## inverse Heusler Fe$_{2}$CoSi (space group F$\bar{4}$3m, cubic)
r2SCAN meta-GGA results
max. atomic moment: 2.81 μ_B
spontaneous magnetization: 1.42 T
absolute spin polarisation at the Fermi level: 15 %
energy change from FM to the most stable non-FM ordering: 127 meV per magnetic atom
lab value: saturation moment per atom = 1.22 μB (polycrystal, 5 K, SQUID magnetometry at 5 T)

## rhombohedral InHfN$_{2}$ (space group R$\bar{3}$m, rhombohedral)
r2SCAN meta-GGA results
max. atomic moment: 0.10 μ_B
spontaneous magnetization: 0.00 T
absolute spin polarisation at the Fermi level: 0.00 %
energy change from FM to the most stable non-FM ordering: -5.9 meV per magnetic atom

## Tb5YN4 (space group P-3m1)
r2SCAN meta-GGA results
remark: 4f moments left out; the magnetic order is undecided
max. atomic moment: 0.37 μ_B
spontaneous magnetization: 0.07 T
absolute spin polarisation at the Fermi level: 28 %
energy change from FM to the most stable non-FM ordering: 1 meV per magnetic atom

## tetragonal FeCo$_{2}$Ni (space group P4/mmm, tetragonal)
r2SCAN meta-GGA results
max. atomic moment: 2.98 μ_B
spontaneous magnetization: 1.88 T
absolute spin polarisation at the Fermi level: 64 %
energy change from FM to the most stable non-FM ordering: 163 meV per magnetic atom

## AuVS2 (space group P63/mmc)
r2SCAN meta-GGA results
max. atomic moment: 0.79 μ_B
spontaneous magnetization: 0.00 T
energy change from FM to the most stable non-FM ordering: -18 meV per magnetic atom

## monoclinic Cu$_{3}$GeO$_{4}$ (space group P2/m, monoclinic)
r²SCANh results
remark: the magnetic order is undecided
max. atomic moment: 0.71 μ_B
spontaneous magnetization: 0.00 T
energy change from FM to the most stable non-FM ordering: 0.0 meV per magnetic atom

## orthorhombic FePt$_{3}$O$_{6}$ (space group Cmmm, orthorhombic)
r²SCAN+U results
max. atomic moment: 3.54 μ_B
spontaneous magnetization: 0.00 T
energy change from FM to the most stable non-FM ordering: -4 meV per magnetic atom

## tetragonal Hf$_{2}$Co$_{2}$SnSb (space group P$\bar{4}$m2, tetragonal)
r2SCAN meta-GGA results
remark: the magnetic order is undecided
max. atomic moment: 0.47 μ_B
spontaneous magnetization: 0.00 T
absolute spin polarisation at the Fermi level: 0.00 %
energy change from FM to the most stable non-FM ordering: -4 meV per magnetic atom

## orthorhombic Ni$_{3}$MnO$_{4}$ (space group Cmmm, orthorhombic)
r²SCAN+U results
max. atomic moment: 4.18 μ_B
spontaneous magnetization: 0.00 T
energy change from FM to the most stable non-FM ordering: -96 meV per magnetic atom

## Mn3FeTe4 (space group P-3m1)
r2SCAN meta-GGA results
max. atomic moment: 4.36 μ_B
spontaneous magnetization: 0.06 T

## orthorhombic Cu$_{3}$VO$_{6}$ (space group Cmc2$_{1}$, orthorhombic)
r²SCAN+U results
max. atomic moment: 0.70 μ_B
spontaneous magnetization: 0.00 T
energy change from FM to the most stable non-FM ordering: -1 meV per magnetic atom

## rhombohedral Ba$_{2}$Ta$_{5}$Nb$_{10}$O$_{32}$ (space group R3, rhombohedral)
r2SCAN meta-GGA results
remark: the magnetic order is undecided
max. atomic moment: 0.31 μ_B
spontaneous magnetization: 0.00 T

## La2Co3Al9 (space group Cmcm)
r2SCAN meta-GGA results
remark: the magnetic order is undecided
max. atomic moment: 0.21 μ_B
spontaneous magnetization: 0.03 T
absolute spin polarisation at the Fermi level: 21 %
energy change from FM to the most stable non-FM ordering: 2 meV per magnetic atom

## orthorhombic CrMnSi$_{4}$ (space group C222, orthorhombic)
r2SCAN meta-GGA results
remark: the magnetic order is undecided
max. atomic moment: 1.60 μ_B
spontaneous magnetization: 0.17 T
absolute spin polarisation at the Fermi level: 100 %
energy change from FM to the most stable non-FM ordering: 0.2 meV per magnetic atom

## GdYH2O2 (space group P4/nmm)
r2SCAN meta-GGA results
max. atomic moment: 6.86 μ_B
spontaneous magnetization: 0.00 T
energy change from FM to the most stable non-FM ordering: -3 meV per magnetic atom

## cubic Sc$_{3}$MgC (space group Pm$\bar{3}$m, cubic)
r2SCAN meta-GGA results
remark: the magnetic order is undecided
max. atomic moment: 0.15 μ_B
spontaneous magnetization: 0.11 T
absolute spin polarisation at the Fermi level: 24 %

## orthorhombic CrPt$_{2}$ (space group Immm, orthorhombic)
r2SCAN meta-GGA results
max. atomic moment: 2.93 μ_B
spontaneous magnetization: 0.00 T
absolute spin polarisation at the Fermi level: 0.00 %
energy change from FM to the most stable non-FM ordering: -314 meV per magnetic atom

## pyrochlore Gd$_{2}$Ti$_{2}$O$_{7}$
r2SCAN meta-GGA results
max. atomic moment: 6.82 μ_B
spontaneous magnetization: 0.00 T
energy change from FM to the most stable non-FM ordering: -3 meV per magnetic atom
lab value: ordered moment = 6.7 μB (for Gd, give or take 0.1, the largest, on the ordered three quarters of sites, at 0.03 K, by neutron diffraction, on a powder)

## tetragonal Sr$_{2}$VMoO$_{6}$ (space group P4/mmm, tetragonal)
r2SCAN meta-GGA results
max. atomic moment: 1.06 μ_B
spontaneous magnetization: 0.05 T
absolute spin polarisation at the Fermi level: 29 %

## rhombohedral Cs$_{7}$B$_{12}$H$_{12}$ (space group R$\bar{3}$m, rhombohedral)
r2SCAN meta-GGA results
remark: the magnetic order is undecided
max. atomic moment: 0.02 μ_B
spontaneous magnetization: 0.01 T
absolute spin polarisation at the Fermi level: 48 %

## cubic perovskite SrCoO$_{3}$ (space group Pm$\bar{3}$m, cubic)
r2SCAN meta-GGA results
max. atomic moment: 2.20 μ_B
spontaneous magnetization: 0.61 T
absolute spin polarisation at the Fermi level: 63 %
energy change from FM to the most stable non-FM ordering: 35 meV per magnetic atom
lab value: ordered moment = 2.1 μB (cubic perovskite, polycrystal, for Co, electrochemical synthesis), saturation moment per atom = 0.5 μB (cubic perovskite)

## cubic Sc$_{3}$O$_{4}$ (space group Fd$\bar{3}$m, cubic)
r2SCAN meta-GGA results
remark: the magnetic order is undecided
max. atomic moment: 0.09 μ_B
spontaneous magnetization: 0.06 T
absolute spin polarisation at the Fermi level: 24 %
energy change from FM to the most stable non-FM ordering: 2 meV per magnetic atom

## tetragonal YMnCo$_{4}$ (space group I$\bar{4}$m2, tetragonal)
r2SCAN meta-GGA results
max. atomic moment: 3.93 μ_B
spontaneous magnetization: 1.39 T
absolute spin polarisation at the Fermi level: 70 %
energy change from FM to the most stable non-FM ordering: 102 meV per magnetic atom

## trigonal Pt$_{2}$Rh$_{3}$O$_{6}$ (space group P$\bar{3}$m1, trigonal)
r²SCAN+D4 results
remark: the magnetic order is undecided
max. atomic moment: 0.20 μ_B
spontaneous magnetization: 0.00 T
absolute spin polarisation at the Fermi level: 0.00 %
energy change from FM to the most stable non-FM ordering: -3 meV per magnetic atom

## cubic V$_{3}$Cr$_{3}$Ge$_{2}$ (space group Ia$\bar{3}$d, cubic)
r2SCAN meta-GGA results
max. atomic moment: 1.07 μ_B
spontaneous magnetization: 0.08 T
absolute spin polarisation at the Fermi level: 3 %

## Ni10Si3O16 (space group R-3m)
r2SCAN meta-GGA results
max. atomic moment: 1.67 μ_B
spontaneous magnetization: 0.00 T
energy change from FM to the most stable non-FM ordering: -91 meV per magnetic atom

## hexagonal Fe$_{3}$GaTe$_{2}$ (space group P6$_{3}$/mmc, hexagonal)
r2SCAN meta-GGA results
remark: the magnetic order is undecided
max. atomic moment: 2.84 μ_B
spontaneous magnetization: 0.69 T
absolute spin polarisation at the Fermi level: 13 %
energy change from FM to the most stable non-FM ordering: 0.0 meV per magnetic atom
lab value: ordered moment = 1.76 μB (for Fe, 2 K, saturation magnetisation), saturation moment per atom = 0.8403 μB (single crystal, 3 K, vibrating sample magnetometry)

## hexagonal ScTiN$_{2}$ (space group P6$_{3}$/mmc, hexagonal)
r2SCAN meta-GGA results
max. atomic moment: 0.32 μ_B
spontaneous magnetization: 0.00 T
absolute spin polarisation at the Fermi level: 0.00 %
energy change from FM to the most stable non-FM ordering: -5 meV per magnetic atom

## tetragonal K$_{15}$NaNi$_{8}$O$_{16}$ (space group P4/mmm, tetragonal)
r²SCAN+U results
max. atomic moment: 1.37 μ_B
spontaneous magnetization: 0.00 T
energy change from FM to the most stable non-FM ordering: -7 meV per magnetic atom

## TlPbMn2SeBr5 (space group Amm2)
HSEsol results
max. atomic moment: 4.48 μ_B
spontaneous magnetization: 0.00 T
energy change from FM to the most stable non-FM ordering: -14 meV per magnetic atom

## GaV2O4F (space group C2/m)
r²SCAN+U results
remark: the magnetic order is undecided
max. atomic moment: 1.55 μ_B
spontaneous magnetization: 0.50 T
energy change from FM to the most stable non-FM ordering: 0.0 meV per magnetic atom

## tetragonal Hf$_{5}$PtBi$_{2}$ (space group I4/mcm, tetragonal)
r²SCAN+rVV10 results
remark: the magnetic order is undecided
max. atomic moment: 0.12 μ_B
spontaneous magnetization: 0.07 T
absolute spin polarisation at the Fermi level: 17 %
energy change from FM to the most stable non-FM ordering: 2 meV per magnetic atom